Calculated properties

[r2SCAN] SnGe7 in P-43m: volume = 24.3 Å3/atom
[PBE] dimolybdenum carbide in Fd3̄m, cubic: density of states within about 0.4 eV of the Fermi energy = 0.550 states/eV per atom
[rVV10] FeSe₄Ta in P6̄m2, hexagonal, moments aligned ferromagnetically: net magnetization = 0.28 Bohr magnetons per atom
[MACE-MPA-0+D3(BJ) (machine-learned potential)] GaAl2BN4 in Pm: volume = 9.5 Å3/atom
[LDA] ZrTiSi2 in Pmc21, +2% uniaxial strain along [100]: calculated bandgap = 0.00 eV
[r²SCAN+rVV10] ordered Mo₀.₂₅W₀.₇₅S₂ in Imm2, orthorhombic, biaxial ε∥ = -1%, (010) plane: calculated min. direct gap = 1.685 eV [experimental value: Mo0.25W0.75S2 (alloy, P63/mmc): optical gap = 1.9 eV (1 layer, reflectance contrast at room temperature)]
[PBE] C₄Ge₃HfSi₆ in R3m, rhombohedral: formation energy = 0.09 eV atom⁻¹
[optB86b-vdW] Se₂Te₂VW in P3m1, trigonal: density of states within about 0.2 eV of the Fermi energy = 0.301 states/eV per atom, spin polarisation in the vicinity of the Fermi level = -33.13 %, maximum atom-resolved spin moment = 0.764 μ_B